crystal; symmetry; system; functional; remark; result; measured
1T-vanadium(IV) selenide; P-3m1; Mo_V defect, 1 out of 9; rVV10; -; "total magnetic moment per cell 0.000 μB; largest single-site spin moment (m_max) 0.000 μB"; -
monoclinic In7NiSe8; Cm; middle pair; r²SCAN+rVV10; doubtful: the cells may differ in a second way, such as a distortion that only some of them made, so their differences needn't come from the stated change; pair binding energy (negative = bound) -0.645 eV; -
orthorhombic Zr2CoNiSb2; Fdd2; Pt_Co defect, 1 out of 4; DFT-PBEsol; -; substitution energy 0.16 eV; -
orthorhombic Nb6Se3S; Amm2; -; r²SCAN+D3(BJ); -; average volume per atom 18.8 A^3/atom; -
cubic ScTaCr4; F-43m; v_Cr^{0} defect, 24-site supercell; TPSS; -; mean density of states in a window of roughly ±0.4 eV centred on EF 0.969 states/eV per atom; -
triclinic Sn3PO4F3; P1; S_O defect (1-fold site), 1 out of 12; AM05; -; "theoretical largest gap near EF 3.370 eV; theoretical electronic gap between occupied and empty levels 3.370 eV"; Sn3PO4F3 (R3): optical gap = 4.31 eV (at room temperature, by diffuse reflectance, on a powder)
HfRhAs; Pnma; -; AM05; doubtful; mean density of states in a window of roughly ±0.4 eV centred on EF 0.252 states/eV per atom; -
MgHfBi; -; (100) film, about 11 Å thick ({110} on the underlying tetragonal axes), with Al for the outermost Mg; DFT-HSE06; -; theoretical band gap 0.00 eV; -